First-principles data

* rhombohedral GeO8Pb3 [R-3]: MACE-MPA-0 (machine-learned potential) V/N 12.3 Å³ per atom
* tetragonal CGe2Si5 [I-42m]: HSE06 calculated band gap 0.74 eV
* β-Lu2O7Si2: r²SCAN+D3(BJ)-ATM calculated band gap 5.33 eV [experiment: optical gap = 7.15 eV (10 K, exciton peak in synchrotron VUV luminescence excitation)]
* hexagonal Al3Hf2MnTi [P6mm]: HSE06 (remark: doubtful) calculated band gap 0.00 eV
* tetragonal zircon BiVO4 [I41/amd], +0.8% uniaxial strain along [100]: PBEsol calculated band gap 2.57 eV
* NaCdIrH6 [F-43m]: BLYP+D3(BJ)+SOC (remark: without LO-TO splitting) ω_max(Γ) 2097 cm^-1
* orthorhombic Al3AsPSb [C222]: CAM-B3LYP calculated smallest direct gap 4.138 eV
* rhombohedral N2O2Pt [R-3m], +4.5% equibiaxial strain in (0001): rev-vdW-DF2 calculated smallest direct gap 1.639 eV
* trigonal HfN4TaZr2 [P3m1]: PET-OMat-S (machine-learned potential) (remark: without LO-TO splitting) ω_max(Γ) 647 cm^-1
* orthorhombic BaCaHgSb2 [Cmc21]: r2SCAN hole effective mass (harmonic mean over directions) 0.170 mₑ
* orthorhombic ordered Ga1.5Al0.5NP [Cmm2]: MGGAC (remark: doubtful: the gap is so narrow that the bands may be inverted) average electron effective mass 0.16 mₑ
* fluorite-type H2La: PET-OMat-S (machine-learned potential) V/N 15.1 Å³ per atom [experiment: volume = 15.17 Å³/atom (diffraction)]
* rhombohedral N3SiTi4 [R-3m]: PBEsol bulk modulus B 228 GPa
* monoclinic GeSi3TaTi [C2]: PBEsol calculated band gap 0.00 eV
* monoclinic GaSbSeTe2 [Cm]: r²SCAN+D3(BJ) mean density of states in a window of roughly ±0.4 eV centred on EF 0.139 states/eV per atom
* orthorhombic AlMo5 [Cmmm], fixed Nb5Al cell: r2SCAN resistivity ρ at 300 K 60.0 uOhm cm